DFT results

According to PET-OMat-S (machine-learned potential), ordered MgSn0.75Si0.25As2 (P3m1) has a volume of 27.7 Å³ per atom.
At the DFT-PBEsol level, normal spinel CoGa2O4 (lattice parameters set to MnGa2O4 values) (remark: doubtful) shows a largest spin moment on one atom of 2.521 μB.
According to DFT-r2SCAN, Pb2MnV6O18 (R3) has a net magnetic moment of 0.18 μB per atom.
According to DFT-PBEsol, Sc6GaN7 (Immm) ((100) plane strained biaxially by -0.5%) has a longest distance from N to its first shell of neighbours of 2.232 Å and a strain normal to the (100) plane of 0.238 %.
According to DFT (LDA), KI (Pm-3m) ((110) plane strained biaxially by +0.8%) has a calculated band gap of 3.05 eV. Experiment gives unstrained KI (rocksalt, Fm-3m) a band gap of 6.0 eV.
According to DFT-PBE, LiAsF6 (R-3) has a mean electron effective mass of 1.23 electron masses.
At the PBE0 level, Al2SiO5 (C2/c) shows a calculated band gap of 8.07 eV. As measured, Al2SiO5 (Pnma) has a band gap of 9.1 eV (single crystal, XPS valence edge plus core-level electron energy loss onset).
According to SCAN, BiI (Fm-3m) has a density of states within about 0.2 eV of the Fermi level of 0.802 states/eV per atom and a mean Fermi velocity of 11.12 10⁵ m/s.
At the DFT-PBEsol level, MoCo9 (P-6m2) ((0001) plane strained biaxially by -0.8%) shows a lattice constant a of 2.492 Å, a lattice constant c of 20.11 Å, a density of 9.615 g/cm³, a mean distance to the nearest neighbour of 2.437 Å, a shortest distance from Co to its first shell of neighbours of 2.428 Å and a longest distance from Co to its first shell of neighbours of 2.631 Å.
According to DFT-r2SCAN, ordered Sn0.25Ge0.75 (P63mc) ((0001) biaxial strain, ε∥ = +1%, ε⊥ = 0) (remark: without LO-TO splitting) has a highest zone-center phonon frequency of 257 cm⁻¹.
At the HSE06@PBE level, ordered LiTa0.5Nb0.5O3 (R3) (uniaxially strained by +4.5% along [1-100], zero transverse strain) shows a calculated smallest direct gap of 5.271 eV.
At the DFT-PBEsol level, KTaO3 (Pm-3m) shows a volume of 12.7 Å³ per atom. In the lab, it shows a volume of 12.69 Å³/atom (298 K, diffraction).
According to DFT-PBEsol, CuPt-ordered GaAs0.5Sb0.5 (R3m) ((0001) plane strained biaxially by -1.5%) has a volume of 25.0 Å³ per atom.
According to DFT-PBE, HFeSe2 (P-1) has a volume of 16.9 Å³ per atom.
According to DFT (LDA), 1T-TiSe2 (P-3m1) ((0001) plane strained biaxially by -0.8%) (remark: without LO-TO splitting) has a highest zone-center phonon frequency of 312 cm⁻¹.
According to DFT-PBE, CsCl-type TlI (Pm-3m) has a volume of 39.2 Å³ per atom. Experimentally, TlI (Pm-3m) has a volume of 36.99 Å³/atom (diffraction).